First-principles data

[r2SCAN+D3(BJ)] C14H22Cl2Cu2N4O2 (P-1), at 6 GPa: first-shell N bond distance (max.) = 1.438 angstrom, volumetric strain = -19.06 %
[DFT-PBEsol] Zr3SiP (Cmcm): cell parameter a = 3.698 angstrom, b-axis length = 11.19 angstrom, unit-cell parameter c = 9.278 angstrom, ρ = 5.759 g/cm³, average nearest-neighbor distance = 2.533 angstrom
[DFT-HSE06] monoclinic tungsten trioxide (P21/c): cell parameter a = 7.691 angstrom, b-axis length = 7.486 angstrom, unit-cell parameter c = 10.83 angstrom, ρ = 7.001 g/cm³, average nearest-neighbor distance = 1.776 angstrom, angle β between the conventional lattice vectors a and c = 135.1 deg; vs expt.: a = 7.297, b = 7.528, c = 7.68 Å (monoclinic, powder, P21/n setting, XRD Rietveld refinement, on the paper's own axes), density 7.16 g/cm³ (crystalline, approximate)
[DFT-HSE06] Sc2Zr6SO (Fm-3m) (remark: doubtful: it includes the strain energy of another functional's geometry): formation energy per atom = -0.97 eV atom⁻¹
[WC] CsK2Au3Sb2 (R-3m): average volume per atom = 30.9 Å³/atom
[DFT (LDA)] C4H10N4O2 (P-1) (remark: doubtful): m_e* = 2.10 m₀
[MS2] PbGe3 (P-4m2): average volume per atom = 26.7 Å³/atom
[GFN1-xTB (tight binding)] 21R-SiC (R3m) (remark: doubtful: the result may have an error that comes from the set-up or the analysis): orientationally averaged effective hole mass (harmonic average) = 0.921 m₀; vs expt.: SiC (α, hexagonal, P63mc): hole mass 1 m_e
[PET-OMat-S+D3(BJ) (machine-learned potential)] xenon (Xe) (P63/mmc), at 4 GPa: average volume per atom = 40.5 Å³/atom
[DFT-r2SCAN] Ni3O (P6322): mean density of states in a window of roughly ±0.2 eV centred on E_F = 0.859 states/eV per atom, spin polarization ratio near the Fermi energy = -85.15 %, largest atomic spin magnetic moment = 0.968 μ_B
[HISS] chromium titanium aluminum carbide (TiCr2AlC2) (P63/mmc), +1% uniaxial strain along [0001]: magnetic moment per atom = 0.79 Bohr magnetons per atom
[DFT-r2SCAN] SrCaO4 (C2): average volume per atom = 14.0 Å³/atom